First-principles data

1. L12 ScIn3, -1.5% biaxial (111) strain at constant perpendicular cell length: PBEsol (remark: doubtful) density of states within about 0.2 eV of the Fermi level 0.503 states/eV per atom, mean Fermi velocity 5.717 10⁵ m/s
2. fluorite-type MgF2 (Fm-3m): PBE static dielectric constant 11.1; vs measured: MgF2 (phase not stated): static permittivity = 5.5 (at radar frequencies)
3. ordered HfS1.2Se0.8 (P-3m1, trigonal), ordered P-3m1 structure with 10% unlike-atom pairs: HSE06@PBE calculated smallest direct gap 1.833 eV
4. Pb2ZrTiO6 (P4mm), -2.4% biaxial strain in the (001) plane: r²SCAN+rVV10 energy relative to the unstrained cell 8.090 meV/atom, mean in-plane stress, positive in tension -3.643 GPa
5. CoCr2VO6 (C2, monoclinic): PBE+U volume 10.4 Å³ per atom
6. YAlN2 (P3m1, trigonal): PBEsol electron effective mass 0.25 electron masses
7. pyrite-type NiS2 (Pa-3), -1% biaxial strain in the (001) plane: LDA volume 13.5 Å³ per atom; vs measured: unstrained NiS2 (Pa-3): volume = 15.24 Å³/atom (135 K, diffraction)
8. In3Ga3As5Sb (Cm, monoclinic): PBE shortest distance from Sb to its first shell of neighbours 2.669 Å, longest distance from Sb to its first shell of neighbours 2.809 Å